Simulation summary

Crystal & Space group & Case & experiment & Theory & Remark & Result \\
\hline
T′-phase lanthanum copper oxide & - & applied [100]–[001] shear of +1.2% & - & PET-MAD-S 1.6 (machine-learned potential) & - & strain energy E_s 0.320 meV atom⁻¹; τ 0.561 GPa \\
AgNi₇ & #42 & - & - & mBEEF & - & electronic DOS in a window of about ±0.2 eV centered on the Fermi energy 0.680 states/eV per atom; spin polarization near the Fermi level -59.60 %; highest spin moment of any atom 0.826 Bohr magnetons \\
MoV₂Ge₂ & #127 & +1% (110) biaxial strain & - & r2SCAN meta-GGA & - & strain component in the direction normal to (110) -0.750 % \\
wurtzite beryllium monoxide & #186 & -2.4% uniaxial strain parallel to [11̄00] & unstrained BeO (P63mc): volume 6.90 Å³/atom (diffraction) & r2SCAN+rVV10 & - & atomic volume 6.8 Å³ per atom \\
Sc₂O & #164 & - & - & BLYP & - & calculated band gap 0.00 eV \\
AlBNSb & #156 & - & - & rev-vdW-DF2 & - & atomic volume 15.0 Å³ per atom \\
bismuth trisulfide (Bi₂S₃) & #56 & (001)-plane biaxial strain: +2.4%, cell clamped out of plane & - & r2SCAN meta-GGA & - & mean distance to the closest neighbouring atom 2.585 angstrom; d_min(Bi–first shell) 2.570 angstrom; distance from bismuth to the furthest atom in its first coordination sphere 3.719 angstrom \\
BiAu₂TlCl₆ & #148 & - & - & MS-PBEl & doubtful: it includes the strain energy of another functional's geometry & formation energy per atom -0.46 eV/atom \\
Sn₂Co₂Ni & #51 & - & - & MACE-MPA-0 (machine-learned potential) & - & modulus of rigidity (Hill average) 56.68 GPa; isotropic Young's modulus in the Voigt–Reuss–Hill (VRH) scheme 151.0 GPa; ν_VRH 0.333; polycrystalline longitudinal elastic wave velocity v_l 4.972 km s⁻¹; isotropic aggregate V_S 2.490 km s⁻¹; elastic Debye temperature θ_D 336.9 K \\
BaSrZrTaO6 & P4/nmm & - & - & r2SCAN meta-GGA & - & atomic volume 14.0 Å³ per atom \\
PbSi₆CGe₆ & #8 & (001)-plane biaxial strain: +1%, cell clamped out of plane & - & r2SCAN meta-GGA & - & calculated band gap 0.00 eV \\
Fe2MnPd & Fm-3m & - & - & HSE06 hybrid DFT & doubtful: the cells may be in different spin or electronic states, so their differences needn't come from the stated change & frequency of the lowest Γ-point optical mode (negative values denote imaginary frequencies) 167.8 1/cm \\
ordered Mg₀.₈Hg₀.₂Se & #139 & - & - & PET-OMat-S (machine-learned potential) & - & formation energy per atom -0.97 eV/atom \\
SiN₂ & #205 & -2.4% (001) biaxial strain & - & GFN1-xTB (tight binding) & doubtful & orientationally averaged effective hole mass (harmonic average) 1.187 mₑ \\
C14H12O8S4 & P-1 & -1% uniaxial strain along [001] & - & r2SCAN+D4 & - & calculated band gap 0.94 eV \\
InMn₂CuS₄ & #121 & - & - & DFT (PBEsol) & - & net magnetization 0.00 μB per atom \\
Ni₅Mn & #12 & - & - & MACE-MPA-0 (machine-learned potential) & without LO-TO splitting & top zone-centre optical mode 262 1/cm \\
Al₃Pt₂ & #164 & -2.4% uniaxial strain parallel to [0001] & - & PET-OMat-S (machine-learned potential) & - & atomic volume 16.1 Å³ per atom \\
InAu₄Ca₅ & #123 & - & - & SevenNet-0 (machine-learned potential) & - & K_0 46 GPa \\
lithium orthophosphate (Li₃PO₄) & #121 & - & Li3PO4 (Pnma): volume 9.89 Å³/atom (diffraction) & PET-OMat-S (machine-learned potential) & - & atomic volume 9.9 Å³ per atom \\
Al₅InNAs₅ & #25 & - & - & DFT (PBEsol) & - & polycrystalline longitudinal elastic wave velocity v_l 5.649 km s⁻¹; isotropic aggregate V_S 3.099 km s⁻¹; elastic Debye temperature θ_D 371.8 K \\
CsScMgF6 & P312 & - & - & DFT (PBEsol) & - & atomic volume 18.2 Å³ per atom \\
Pb₄CdS₅ & #139 & +2% uniaxial strain parallel to [100] & - & M06 & - & calculated band gap 1.76 eV \\
Y4IrS3 & Cmmm & - & - & SevenNet-0 (machine-learned potential) & - & frequency of the lowest Γ-point optical mode (negative values denote imaginary frequencies) 72.57 1/cm \\
AuZr₃ & #123 & - & AuZr3 (Pm-3n): band gap 0 eV (a metal, no gap) & r2SCAN+rVV10 & - & calculated band gap 0.00 eV \\
Ga₂NiCo₄Rh & #166 & - & - & SevenNet-l3i5 (machine-learned potential) & - & elastic constant C11 279.1 GPa; elastic constant C12 147.8 GPa; elastic constant C13 117.0 GPa; elastic constant C33 292.5 GPa; elastic constant C44 29.54 GPa \\
CdLiKSe₂ & #12 & - & - & DFT (PBEsol) & - & calculated band gap 1.48 eV \\
elemental sulfur (S) & #14 & - & - & HSE12s & - & calculated E_g (direct) 3.627 eV \\
ZnScMg₂ & #139 & - & - & PET-OMat-S (machine-learned potential) & - & K_0 49 GPa \\
Pb₃CoSc₃Ge₂ & #189 & - & - & HSE06 hybrid DFT & - & net magnetization 0.18 μB per atom \\
UPt2In & I4/mmm & - & - & OFR2 & doubtful: it includes the strain energy of another functional's geometry & formation energy per atom -0.60 eV/atom \\
LuYN₂ & #164 & -1.2% (0001) biaxial strain & - & HSE06 hybrid DFT & - & strain component in the direction normal to (0001) 0.529 % \\